crystal	symmetry	system	expt.	method	remark	result
Ta<sub>2</sub>NaKO<sub>6</sub>	#146	-	-	HSE06@PBE	-	computed band gap 6.39 eV
WZrTe<sub>8</sub> (110)	#89	18.3 Å thin film	-	PBEsol	-	electronic DOS in a window of about ±0.2 eV centered on the Fermi energy 0.325 states/eV per atom
HfZrN2I2	R3m	sheet, 3 layers	-	PBE+D3(BJ)	-	mean nearest-neighbour (NN) spacing 2.450 Å; geometric thickness (center to center of the outermost atoms) 27.76 Å; mean interlayer spacing ⟨d⟩ 10.40 Å
MgZn5O6	R3	neutral O vacancy (site 4 of 4), 24-atom cell	-	PBEsol	-	computed largest energy gap near the Fermi level 1.407 eV; computed HOMO-LUMO energy gap ΔE<sub>HL</sub> 1.407 eV
W<sub>2</sub>VN<sub>3</sub> (010)	#38	5.7 Å thin film	-	PBE	-	mean nearest-neighbour (NN) spacing 2.056 Å; slab thickness between the outermost nuclei 4.175 Å; shortest nearest-neighbor distance 1.972 Å
ZrO<sub>2</sub>	#68	yttrium replacing zirconium, +2% (110) epitaxial strain, dopant fraction 1/8	-	PBEsol	-	cell parameter a 5.052 Å; cell parameter along the b axis 5.174 Å; c-axis lattice parameter 5.280 Å; average bond length at the dopant site (4 nearest neighbors) 2.270 Å; lattice volume change on a per-atom basis 0.845 %
Lu (11-20)	#194	8.8 Å thin film	-	PBE	-	mean nearest-neighbour (NN) spacing 3.339 Å; slab thickness between the outermost nuclei 6.804 Å; shortest nearest-neighbor distance 3.336 Å
Nb<sub>3</sub>CN<sub>2</sub>	#12	-	-	PET-OMat-S (machine-learned potential)	-	formation energy per atom -0.83 eV/atom
GaAlInN<sub>3</sub>	#8	-	-	PBEsol	doubtful: it includes the strain energy of another functional's geometry	E<sub>mix</sub> (ref. InAl<sub>2</sub>N<sub>3</sub> and InGa<sub>2</sub>N<sub>3</sub>, both Cm) 0.555 meV atom⁻¹
gamma''-FeN (110)	-	10.3 Å thin film	-	r²SCAN	doubtful	electronic DOS in a window of about ±0.2 eV centered on the Fermi energy 0.597 states/eV per atom
SnS<sub>2</sub>	#141	arsenic replacing sulfur, 1 in every 16 substituted	undoped SnS2 (2H polytype, hexagonal layered, P-3m1): band gap = 2.25 eV (single crystal, 300 K, FTIR optical absorption)	HSE06	-	computed largest energy gap near the Fermi level 0.336 eV; computed HOMO-LUMO energy gap ΔE<sub>HL</sub> 0.000 eV; net spin magnetic moment per cell 1 μB; maximum local spin moment 0.292 μB
Au<sub>2</sub>Hf	#139	niobium replacing hafnium, 1 in every 9 substituted	-	PBEsol	-	cell parameter a 3.507 Å; c-axis lattice parameter 8.668 Å; average bond length at the dopant site (10 nearest neighbors) 2.885 Å; lattice volume change on a per-atom basis -0.523 %